Simulation summary

Compound	Symmetry	Case	Functional	Remark	Result	observed
beta-Bi₂Mo₂O₉	-	-	r2SCAN+D4	the highest polar mode's	TO phonon wavenumber at the Brillouin zone centre 923 cm⁻¹	-
C15 ZrV2	Fd-3m	-	LAK	-	atomic volume 18.4 A^3/atom	volume = 17.15 Å³/atom (diffraction)
mercury(II) fluoride	Fm3̄m	-	r2SCANh	-	unit-cell parameter a 5.530 Å	a = 5.551 Å (fluorite or antifluorite)
TlHgCl3	Pnma	on the r2SCAN+rVV10 structure	DD-r2SCANH with spin-orbit coupling	-	calculated direct gap Eg^dir 4.27 eV	band gap = 2.74 eV (single crystal, 292 K, optical absorption edge)
rock-salt potassium bromide	-	-	vdW-DF-cx	without LO-TO splitting	highest-frequency Γ mode without LO–TO splitting 113 cm⁻¹	KBr (Fm-3m): highest zone-centre phonon = 115 cm⁻¹ (film, far-infrared transmission)
lithium tin arsenide (LiSn₂As₂)	R3̄m	-	r2SCAN+D3	-	E_form -0.31 eV per atom	-
indium monoiodide	Cmcm	-	r2SCAN+D3	-	unit-cell parameter a 4.845 Å; length of lattice vector b 12.699 Å; c-axis length 4.732 Å	a = 4.763, b = 12.781, c = 4.909 Å (diffraction, on the paper's own axes)
zircon-type scandium orthophosphate	I4₁/amd	-	BLYP	-	unit-cell parameter a 6.721 Å; c-axis length 5.867 Å	a = 6.578, c = 5.79 Å (tetragonal)